Calculated properties

1. Cd2 Ge1 P4 Sn1 (I-4): HSE06 V/N 24.0 Å³/atom
2. Al3 Hf2 Mo1 (P63/mmc): r2SCAN V/N 17.5 Å³/atom
3. Ag2S (P212121): r2SCAN V/N 18.3 Å³/atom; vs measured: Ag2S (P21/c): volume 18.95 Å³/atom (diffraction)
4. Hf2Te (P63/mmc): optB86b-vdW V/N 23.2 Å³/atom
5. Ge1 N1 Zr3 (Cmcm): r2SCAN V/N 16.9 Å³/atom
6. Ni1 Sr8 (Fm-3m): r2SCAN V/N 50.0 Å³/atom
7. Au3 Sr2 Zn2 (Cmcm): revTPSS V/N 22.7 Å³/atom
8. Li2 Si2 Sr1 Zn2 (R-3m): r2SCAN V/N 18.5 Å³/atom
9. gallium(III) selenide (R-3m): HSE06+D3 V/N 20.7 Å³/atom; vs measured: Ga2Se3 (Cc): volume 24.56 Å³/atom (diffraction)
10. Ge2 La3 Ni2 (Immm): r2SCAN V/N 23.7 Å³/atom
11. P4 Si3 (I-42m): r2SCAN V/N 19.0 Å³/atom
12. GaCl2 (Pnna): HSE06 V/N 30.7 Å³/atom; vs measured: volume 27.92 Å³/atom (diffraction)